Calculations on monoclinic O₈SnTi₃ [P2] with DFT (r2SCAN) yield a lattice constant a of 4.600 Å, a lattice constant b of 5.589 Å and a lattice constant c of 4.970 Å. Calculations on iridium at the silicon position in tetragonal Ba₃SiO₅ (tribarium silicate) [I4/mcm] (1 out of 4) with hybrid DFT (HSE06) yield a lattice constant a of 7.258 Å, a lattice constant c of 11.66 Å, a mean distance from the doped site to its 4 nearest neighbours of 1.884 Å and a change in volume per atom of 2.410 %. Calculations on monoclinic Au₂F₈Sb [C2/m] with rev-vdW-DF2 yield a lattice constant a of 10.01 Å, a lattice constant b of 5.439 Å, a lattice constant c of 6.253 Å, a density of 6.512 g/cm³, a mean distance to the nearest neighbour of 1.930 Å and a β of the conventional cell of 90.67 °. Calculations on indium at the tin position in rhombohedral Pb₄SeSnTe₄ [R3̄m] (1 out of 4) with DFT (r2SCAN) yield a lattice constant a of 4.534 Å, a lattice constant c of 55.80 Å, a mean distance from the doped site to its 6 nearest neighbours of 3.170 Å and a change in volume per atom of -0.354 %. With hybrid DFT (HSE06), we obtain for vanadium at the magnesium position in periclase (magnesium monoxide) (1 out of 27) a lattice constant a of 4.206 Å, a mean distance from the doped site to its 6 nearest neighbours of 2.137 Å and a change in volume per atom of 0.355 %. Calculations on carbon at the nitrogen position (next to 2 Nb and 4 Ta) in monoclinic N₃Nb₂Ta [P2₁/m] (1 out of 12) with DFT (r2SCAN) yield a lattice constant a of 2.975 Å, a lattice constant b of 5.573 Å, a lattice constant c of 7.875 Å, a mean distance from the doped site to its 6 nearest neighbours of 2.204 Å and a change in volume per atom of 0.298 %. Calculations on Ge substituting for Sb in Na4Ag2PSb [Amm2] (1 in 4) with DFT (r2SCAN) yield a lattice constant a of 5.643 Å, a lattice constant b of 8.879 Å, a lattice constant c of 7.530 Å, a mean distance from the doped site to its 2 nearest neighbours of 2.550 Å and a change in volume per atom of -1.333 %. Calculations on hexagonal C₂TaW [P6̄m2] with DFT (r2SCAN) yield a lattice constant a of 2.972 Å, a lattice constant c of 11.43 Å, a density of 14.78 g/cm³, a mean distance to the nearest neighbour of 2.210 Å and a shortest distance between two atoms of 2.186 Å. Calculations on In substituting for Al in NpPd5Al2 [I4/mmm] (25% In) with DFT (PBEsol) (remark: not the ground state) yield a lattice constant a of 4.155 Å, a lattice constant c of 14.87 Å, a mean distance from the doped site to its 12 nearest neighbours of 2.773 Å and a change in volume per atom of 2.574 %. Calculations on lanthanum at the strontium position (site 1 of 2) in trigonal Ba₇CaSr₄ [P3̄m1] (1 out of 16) with DFT (r2SCAN) (remark: doubtful: the cells may be in different spin or electronic states, so their differences needn't come from the stated change) yield a lattice constant a of 6.963 Å, a lattice constant c of 17.16 Å, a mean distance from the doped site to its 8 nearest neighbours of 4.149 Å and a change in volume per atom of -0.252 %. With DFT (r2SCAN), we obtain for beta1-F₆K₂Th a lattice constant a of 6.561 Å and a lattice constant c of 3.818 Å. In the lab, F6K2Th (P-62m) shows a = 6.579, c = 3.824 Å (β1). With DFT (r2SCAN), we obtain for tin at the aluminum position (next to 6 Al, 2 Cu and 4 Mo) in orthorhombic Al₁₀CuMo₄Ni [Pmmm] (1 out of 20) a lattice constant a of 3.764 Å, a lattice constant b of 7.542 Å, a lattice constant c of 8.248 Å, a mean distance from the doped site to its 12 nearest neighbours of 2.828 Å and a change in volume per atom of 1.529 %. With DFT (r2SCAN), we obtain for cadmium at the silver position in monoclinic Ag₂Al₇La₂Sr [C2/m] (1 out of 6) a lattice constant a of 9.937 Å, a lattice constant b of 5.736 Å, a lattice constant c of 9.638 Å, a mean distance from the doped site to its 6 nearest neighbours of 2.822 Å and a change in volume per atom of 0.669 %. Calculations on cubic AuBa₂Sr₆ [Fm3̄m] with DFT (r2SCAN) yield a lattice constant a of 12.46 Å, a density of 3.422 g/cm³, a mean distance to the nearest neighbour of 3.389 Å and a shortest distance between two atoms of 3.098 Å. Calculations on bromine at the tellurium position (4-fold site) in orthorhombic CdCsLaTe₃ [Cmcm] (1 out of 18) with DFT (r2SCAN) yield a lattice constant a of 4.716 Å, a lattice constant b of 16.98 Å, a lattice constant c of 12.24 Å, a mean distance from the doped site to its 4 nearest neighbours of 3.156 Å and a change in volume per atom of -0.559 %. Calculations on a tin substitutional (site 1 of 2) in 4H-metallic silver (1 out of 36) with DFT (r2SCAN) yield a lattice constant a of 2.913 Å, a lattice constant c of 9.501 Å, a mean distance from the doped site to its 12 nearest neighbours of 2.944 Å and a change in volume per atom of 0.739 %. With DFT (r2SCAN), we obtain for Ge substituting for P in KInP2S7 [C2] (1 in 6) a lattice constant a of 8.886 Å, a lattice constant b of 10.02 Å, a lattice constant c of 6.622 Å, a mean distance from the doped site to its 4 nearest neighbours of 2.222 Å and a change in volume per atom of 0.992 %. Calculations on antimony at the tellurium position (site 1 of 2) in triclinic Ge₆S₃SeTe₂ [P1] (1 out of 4) with DFT (PBEsol) yield a lattice constant a of 3.900 Å, a lattice constant b of 7.133 Å, a lattice constant c of 10.32 Å, a mean distance from the doped site to its 6 nearest neighbours of 2.833 Å and a change in volume per atom of -1.724 %. With DFT (r2SCAN), we obtain for tin at the aluminum position (next to 6 Al and 6 Cu) in trigonal Al₂Cu₃Ni₃ [P3m1] (12.5% Sn doping) a lattice constant a of 2.638 Å, a lattice constant c of 16.17 Å, a mean distance from the doped site to its 12 nearest neighbours of 2.657 Å and a change in volume per atom of 2.443 %. With r2SCAN+rVV10, we obtain for gallium at the platinum position (site 2 of 2) in monoclinic HfPt₂Se₈Sn [P2/m] (1 out of 4) a lattice constant a of 6.495 Å, a lattice constant b of 3.766 Å, a lattice constant c of 11.49 Å, a mean distance from the doped site to its 6 nearest neighbours of 2.623 Å and a change in volume per atom of -1.512 %. Calculations on rhombohedral AuInO₂ [R3̄m] with DFT (r2SCAN) yield a lattice constant a of 3.325 Å and a lattice constant c of 18.58 Å. Calculations on HgS [P42/mnm] with DFT (r2SCAN) yield a lattice constant a of 7.199 Å, a lattice constant c of 4.220 Å, a density of 7.065 g/cm³, a mean distance to the nearest neighbour of 2.514 Å and a shortest distance between two atoms of 2.514 Å. As measured, HgS (cinnabar, P3121) has a density of 8.1 g/cm³. Calculations on carbon at the silicon position in orthorhombic AgGeSi₂Sr₂ [Fmmm] (1 out of 8) with DFT (r2SCAN) yield a lattice constant a of 8.421 Å, a lattice constant b of 9.302 Å, a lattice constant c of 14.50 Å, a mean distance from the doped site to its 3 nearest neighbours of 2.098 Å and a change in volume per atom of -2.838 %. With DFT (PBEsol), we obtain for hexagonal Mn₃P₄Rh₃Sc [P6̄m2] a lattice constant a of 6.732 Å, a lattice constant c of 3.525 Å, a density of 7.709 g/cm³, a mean distance to the nearest neighbour of 2.362 Å and a mean distance from Sc to its 12 nearest neighbours of 2.883 Å. Calculations on Na2Cu2ZrS4 [C2/m] with hybrid DFT (HSE06) yield a lattice constant a of 13.73 Å, a lattice constant b of 3.740 Å, a lattice constant c of 7.075 Å, a density of 3.886 g/cm³, a mean distance to the nearest neighbour of 2.463 Å and a β of the conventional cell of 112.6 °. Measurements on Na2Cu2ZrS4 (C2/m) find a = 13.657, b = 3.72, c = 7.025 Å (single crystal, 113 K, single-crystal X-ray diffraction, on the paper's own axes). With DFT (r2SCAN), we obtain for magnesium at the aluminum position in C54 Al₂Ru (1 out of 16) a lattice constant a of 4.711 Å, a lattice constant b of 7.980 Å, a lattice constant c of 8.857 Å, a mean distance from the doped site to its 10 nearest neighbours of 2.691 Å and a change in volume per atom of 0.956 %. With DFT (r2SCAN), we obtain for lead at the platinum position (8-fold site) in monoclinic Pt₂Te [C2/m] (1 out of 24) a lattice constant a of 12.24 Å, a lattice constant b of 3.854 Å, a lattice constant c of 5.276 Å, a mean distance from the doped site to its 8 nearest neighbours of 3.029 Å and a change in volume per atom of 4.650 %. With DFT (r2SCAN), we obtain for zirconium at the tantalum position (site 2 of 3) in trigonal C₂Ga₂MnTa₃ [P3m1] (1 out of 12) a lattice constant a of 3.111 Å, a lattice constant c of 13.22 Å, a mean distance from the doped site to its 3 nearest neighbours of 2.265 Å and a change in volume per atom of 1.196 %. With DFT (r2SCAN), we obtain for Sn substituting for Mg in zinc-blende MgSe [F-43m] (1 in 27) a lattice constant a of 5.977 Å, a mean distance from the doped site to its 4 nearest neighbours of 2.854 Å and a change in volume per atom of 1.515 %. Calculations on ruthenium at the iridium position in rhombohedral I₃IrTe₆ [R3̄c] (1 out of 4) with r2SCAN+rVV10 yield a lattice constant a of 15.45 Å, a lattice constant c of 10.02 Å, a mean distance from the doped site to its 6 nearest neighbours of 2.666 Å and a change in volume per atom of -0.499 %. With DFT (r2SCAN), we obtain for orthorhombic Cd₄SeTe₃ [Amm2] a lattice constant a of 4.567 Å, a lattice constant b of 9.132 Å, a lattice constant c of 12.89 Å, a density of 5.629 g/cm³, a mean distance to the nearest neighbour of 2.752 Å and a mean distance from Cd to its 4 nearest neighbours of 2.796 Å. With DFT (r2SCAN), we obtain for Ni16CrIn15 [Fm-3m] a lattice constant a of 12.41 Å.